1. TiCo₂Ag [P4/mmm]: GGA-PBEsol atomic volume 12.6 Å³/atom
2. In₂Al₄N₃Sb₃ [P3m1]: PET-MAD-S 1.6 (machine-learned potential) (remark: doubtful: it includes the strain energy of another functional's geometry) heat of formation -0.32 eV/atom
3. rock-salt yttrium monosulphide: GGA-PBE single-crystal elastic constant C44 23.54 GPa, Poisson's ratio ν_H in the Hill approximation 0.296, longitudinal acoustic velocity (polycrystalline average) 5.696 km s⁻¹, S-wave velocity of the polycrystalline material 3.067 km s⁻¹, elastic-constant Debye temperature T_D 368.8 K; vs measured: C44 = 30 GPa, Poisson's ratio = 0.284 (single crystal, isotropic average of ultrasonic single-crystal elastic constants), longitudinal speed of sound = 5.79 km/s (from the elastic constants, on a single crystal), transverse speed of sound = 3.181 km/s (single crystal, isotropic average of ultrasonic single-crystal elastic constants), Debye temperature = 370 K (from elastic constants, calculated from measured sound velocities, sound velocity)
4. ScGaAl₂N₄ [Pm], +2.25% uniaxial deformation along [010]: GGA-PBEsol ε_s 10.9
5. Zr3VO8 [Pm-3m]: HSE net magnetization 0.08 μB per atom
6. CoNi₂Al₃ [P2/m]: EAM (force field) bulk modulus B_0 156 GPa
7. ScGaO₃ [R3c], lattice fixed to that of ScAlO₃: GGA-PBE hole conductivity effective mass (directional harmonic mean) 1.907 mₑ
8. LiLaRu₂O₆ [P4/mmm]: SCAN (remark: doubtful) spin polarization ratio near the Fermi energy -81.48 %
9. RuCoNi₂Si₈ [P2/m]: DFT-LDA atomic volume 13.0 Å³/atom
10. WN₂ (tungsten dinitride) [P6₃/mmc]: GGA-PBEsol calculated minimum direct energy gap 1.693 eV
11. face-centered cubic hafnium metal: MACE-MPA-0 (machine-learned potential) longitudinal acoustic velocity (polycrystalline average) 3.362 km s⁻¹, S-wave velocity of the polycrystalline material 1.511 km s⁻¹, elastic-constant Debye temperature T_D 180.4 K; vs measured: Hf (P63/mmc): longitudinal speed of sound = 3.86 km/s (ultrasonic); Hf (hcp, P63/mmc): transverse speed of sound = 2000 m/s; Hf (phase not stated): Debye temperature = 262 K (4.62 K, calorimetric)
12. Mo₃ReS₈ [P6̄m2]: GFN1-xTB (tight binding) (remark: doubtful: it relaxed to a cell whose proportions differ from the given one's by over 8%) density of states within about 0.4 eV of the Fermi energy 0.203 states/eV per atom, shear modulus (VRH average) 18.79 GPa, Young's modulus E in the Hill approximation 50.46 GPa, single-crystal elastic constant C11 134.7 GPa, single-crystal elastic constant C12 61.20 GPa, single-crystal elastic constant C13 11.90 GPa
13. ordered Nb₀.₂₅Ta₀.₇₅Si [Pmm2]: GGA-PBE density of states within about 0.2 eV of the Fermi energy 0.367 states/eV per atom
14. BaCu₃Ga₄ [P4/mmm], +1% isotropic strain within the (001) plane: PET-OMat-S (machine-learned potential) atomic volume 19.5 Å³/atom
15. Hf₄AuCu [C2/m]: GGA-PBE shortest bond length from Cu to its first coordination sphere 2.890 angstrom, first-shell Cu bond distance (max.) 3.219 angstrom
16. ordered InSe₀.₅S₀.₅ [P1̄]: DFT-LDA (remark: doubtful: it includes the strain energy of another functional's geometry) heat of formation -0.53 eV/atom
17. BaCa3O4 [C2/m]: GGA-PBE calculated band gap E_g 3.03 eV
18. Ruddlesden-Popper dibarium stannate, +3% biaxial (001) strain at constant perpendicular cell length: GGA-PBEsol mean nearest-neighbor separation 2.258 angstrom, shortest bond length from O to its first coordination sphere 2.062 angstrom, first-shell O bond distance (max.) 2.144 angstrom
19. ZrCr₂N₃ [I4/mmm]: PET-OMat-S (machine-learned potential) (remark: not the ground state) single-crystal elastic constant C44 52.76 GPa
20. InGaAlP₃ [P3m1]: PET-OMat-S (machine-learned potential) heat of formation -0.40 eV/atom
21. LuTaS2Se2, sheet, +1% biaxial strain in its plane: GGA-PBEsol density of states within about 0.2 eV of the Fermi energy 0.123 states/eV per atom, elastic strain energy 1.427 meV/atom, mean in-plane stress (σ_xx + σ_yy)/2 (negative in compression) 0.695 N/m
22. MoS (molybdenum monosulfide) [P6₃/mmc]: MS2 density of states within about 0.2 eV of the Fermi energy 0.964 states/eV per atom, ⟨v_F⟩ 4.162 10⁵ m/s
23. MnZnO₂ [P3m1], +3% isotropic strain within the (0001) plane: GGA-PBEsol atomic volume 12.7 Å³/atom
24. MgBi2O6 [P42/mnm]: SevenNet-l3i5 (machine-learned potential) atomic volume 13.4 Å³/atom